DFT results

AgTaWO₆ in R3; HSE06; calculated band gap: 3.2 eV
half-Heusler HfPtGe in F4̄3m; r2SCAN; volume: 19 Å³ per atom
CsSnBi in Imm2; r2SCAN+rVV10; density: 5.13 g/cm³; energy above competing phases: 120 meV/atom; cohesive energy: 2.52 eV/atom
PbZrF₈ in Pc; r2SCAN+rVV10; density: 6.21 g/cm³; cohesive energy: 4.70 eV/atom
LiFe2F6 in C2; r2SCAN; formation energy: -2.7 eV per atom
BaSr₂Ca₄Hg in P4/mmm; r2SCAN; calculated band gap: 0.0 eV
KCuBr₃ in P2₁/c; r2SCAN+rVV10; magnetic moment: 0.0 μB per atom
Cs₅GdS₄ in P4̄2c; PBE; magnetic moment: 0.7 μB per atom
AgNbCl₆ in R3̄; r2SCAN+rVV10; volume: 24 Å³ per atom
MgAlO(PO₄) in P2₁/c; r2SCAN; volume: 12 Å³ per atom
monoclinic magnesium tungstate, no spin; PBE; density: 6.67 g/cm³; cohesive energy: 6.17 eV/atom; vs measured: MgWO4 (P2/c): density = 6.89 g/cm³
FeHfO3 in Pnma; r2SCAN+U; formation energy: -2.8 eV per atom
AgBr in F-43m; HSEsol; calculated band gap: 2.2 eV; vs measured: AgBr (Fm-3m): band gap = 2.6 eV (optical excitation energy)
Ca2CuO3 in Immm; r2SCAN; largest atomic moment: 0.48 μB; magnetisation: 0.00 T; lead of parallel spins over the best other order: -84 meV per magnetic atom; vs measured: ordered moment = 0.09 μB (quasi one-dimensional corner-sharing Cu-O chain structure, single crystal, for Cu, zero-field muon spin relaxation)
MgTi₄Pd₃ in P4/mmm; r2SCAN; shear modulus: 41 GPa; Young's modulus: 109 GPa
CoOsIr2 in P-3m1; PBEsol; calculated band gap: 0.0 eV
ZrMn₄Ga₂Sn in I4/mmm; r2SCAN+rVV10; volume: 16 Å³ per atom
BaNpN₂ in P6₃/mmc; r2SCAN (remark: the magnetic order is undecided); largest atomic moment: 2.66 μB; magnetisation: 0.49 T; size of the spin polarisation at Fermi level: 90 %; lead of parallel spins over the best other order: 4 meV per magnetic atom
cesium sulfide in Pbca; r2SCAN; formation energy: -1.2 eV per atom; vs measured: Cs2S (Pnma): formation enthalpy = -359.8 kJ/mol (298.15 K, National Bureau of Standards evaluated thermochemical table)
LuSeBr in Pmmn, (001) surface; DD-RSH-CAM, with the vacuum from r2SCAN+rVV10; ionisation energy by DD-RSH-CAM: 7.31 eV; electron affinity by DD-RSH-CAM: 3.48 eV
Zr3Ni2PtAl3 in P-62m; r2SCAN; shear modulus: 52 GPa; Young's modulus: 141 GPa
BCN in P3m1; HSE06; volume: 6 Å³ per atom
YNiSb in F4̄3m; r2SCAN; volume: 21 Å³ per atom; vs measured: volume = 20.96 Å³/atom (diffraction)
strontium metaniobate in Amm2; r2SCAN+U; magnetic moment: 0.0 μB per atom
LuHfTaB6 in P-6m2; r2SCAN; shear modulus: 243.1 GPa; Young's modulus: 552 GPa
YOsGa in Pnma; r2SCAN; bulk modulus: 130 GPa
A15 vanadium-gallium in Pm3̄n; PBEsol; formation energy: -0.2 eV per atom
BaEuAl₄O₈ in P3̄1m; r2SCAN; formation energy: -3.3 eV per atom
Ra₃AsI₃ in Cc; r2SCAN+rVV10; calculated band gap: 1.9 eV
copper(I) bromide-V; HSE06; calculated least direct gap: 1.76 eV; vs measured: CuBr (cubic (Td), F-43m): band gap = 3.08 eV (single crystal, direct)
La2PdSe4 in I4/mmm; r2SCAN+rVV10; formation energy: -1.7 eV per atom
PtSnBr₆ in R3̄; rev-vdW-DF2; formation energy: -0.4 eV per atom